How well do first-principles methods describe KNa2YSi6O15 (Imma)?

### Volume
| source | value | notes |
|---|---|---|
| r²SCAN | 13.61 Å³/atom | calculated |
| experiment | 13.60 Å³/atom | diffraction |